Simulation summary

Crystal & Space group & Case & Method & Remark & Result & experiment \\
\hline
orthorhombic carbon dioxide & Pnma & at 4 GPa & rVV10 & - & volume 11.5 Å3/atom & CO2 (Pa-3) at ambient pressure: volume 14.82 Å³/atom (150 K, diffraction) \\
monoclinic Hf$_{2}$Ag$_{2}$ZnF$_{14}$ & C2/m & at 2.5 GPa & r2SCAN & - & calculated smallest valence-to-conduction band gap at the same k-point 0.893 eV & - \\
trigonal BaZnBiH & P3m1 & - & r2SCAN & without LO-TO splitting & highest optical phonon frequency at Γ 1261 cm⁻¹ & - \\
hexagonal Y$_{2}$Ir$_{6}$Al$_{3}$B & P$\bar{6}$m2 & - & LDA & - & density of states within about 0.4 eV of the Fermi energy 0.486 states/eV per atom & - \\
tetragonal UGeS & I4/mmm & - & PBEsol & - & polycrystalline transverse sound velocity 2.746 km s⁻¹; Debye temperature from elastic constants 341.1 K & - \\
trigonal BaTiRuO$_{6}$ & P$\bar{3}$1m & at 3 GPa & PBEsol & - & density of states within about 0.4 eV of the Fermi energy 0.725 states/eV per atom & - \\
rhombohedral PdAu & R$\bar{3}$m & -3% biaxial strain in the (11-20) plane & PET-OMAD-S (machine-learned potential) & - & volume 15.4 Å3/atom & - \\
orthorhombic HfTiLiCuSn$_{4}$ & Pmm2 & - & PBEsol & - & volume 19.0 Å3/atom & - \\
NbTiSe4 & Cmmm & - & r2SCAN+rVV10 & - & density of states within about 0.2 eV of the Fermi energy 0.542 states/eV per atom & - \\
InTaO4 & P1 & - & PBEsol & - & volume 12.1 Å3/atom & InTaO4 (P2/c): volume 11.98 Å³/atom (diffraction) \\
cubic Zr$_{4}$B$_{3}$C & Pm$\bar{3}$m & - & HSE06 & - & calculated bandgap energy 0.00 eV & - \\
monoclinic CoRu$_{5}$Sn$_{6}$ & C2/m & +2.4% biaxial strain in the (001) plane, other dimensions held & r2SCAN & doubtful & strain energy 20.61 meV per atom; ⟨σ$_{∥}$⟩ (tension positive) 6.632 GPa & - \\
rhombohedral PbB$_{2}$HfO$_{6}$ & R$\bar{3}$ & - & r2SCAN & - & c$_{13}$ 84.53 GPa; c$_{33}$ 112.5 GPa; c$_{44}$ 37.05 GPa; Voigt-Reuss-Hill Poisson ratio ν$_{VRH}$ 0.313; polycrystalline longitudinal sound velocity 5.210 km s⁻¹; polycrystalline transverse sound velocity 2.720 km s⁻¹ & - \\
monoclinic Na$_{2}$ScTiO$_{4}$ & P2/m & +0.8% biaxial strain in the (001) plane & MACE-MPA-0 (machine-learned potential) & - & volume 11.6 Å3/atom & - \\
tetragonal SrCuZnGe$_{2}$ & I$\bar{4}$m2 & - & r2SCAN & - & ΔE$_{f}$ -0.43 eV/atom & - \\
Ir2C & Pnnm & on the lattice of Co2C & PBEsol & - & average nearest-neighbor distance 1.845 Å; average of the 3 shortest interatomic distances from the Ir site 1.889 Å & - \\
K2Fe2AlGaH12 & C2 & +3% biaxial strain in the (001) plane & r2SCAN & - & unit cell dimension a 12.85 Å; b lattice parameter 7.663 Å; c-axis lattice parameter 4.254 Å; D$_{calc}$ 2.552 g cm⁻³; average nearest-neighbor distance 1.709 Å; smallest first-neighbour distance of aluminum 1.792 Å & - \\
tetragonal HfRhIn$_{5}$ & P4/mmm & - & PBEsol & - & reflectivity at 589 nm 54.86 %; refractive index at 589 nm 3.230; extinction coefficient at 589 nm 3.275; refractive index at 193 nm 0.803; extinction coefficient at 193 nm 2.439 & - \\
monoclinic MgVPO$_{6}$ & Cm & - & PBEsol & - & ΔE$_{f}$ -2.41 eV/atom & - \\
orthorhombic InAlSe$_{3}$ & Cmc2$_{1}$ & - & r2SCAN+D3(BJ) & - & ΔE$_{f}$ -0.84 eV/atom & - \\
orthorhombic La$_{4}$In$_{5}$Te$_{13}$ & Pbam & - & SevenNet-0 (machine-learned potential) & - & Voigt–Reuss–Hill shear modulus 12.58 GPa; Hill Young's modulus E$_{H}$ 34.12 GPa; Voigt-Reuss-Hill Poisson ratio ν$_{VRH}$ 0.356; polycrystalline longitudinal sound velocity 3.032 km s⁻¹; polycrystalline transverse sound velocity 1.432 km s⁻¹; Debye temperature from elastic constants 147.6 K & - \\
monoclinic La$_{4}$TiAsTe$_{2}$ & P2/m & - & r2SCAN & - & density of states within about 0.2 eV of the Fermi energy 0.550 states/eV per atom; spin polarization near the Fermi level -2.27 %; largest on-site spin moment 2.603 μB & - \\
orthorhombic LaLu$_{2}$TaO$_{7}$ & Cmcm & -0.75% biaxial strain in the (001) plane & PBEsol & - & volume 13.1 Å3/atom & - \\
monoclinic SSeSn$_2$Te$_2$ & C2, No. 5 & ordered C2 structure with 50% unlike-atom pairs & LDA & doubtful: it includes the strain energy of another functional's geometry & total energy minus that of the C2 configuration in which 100% of pairs are unlike -5.953 meV per atom & - \\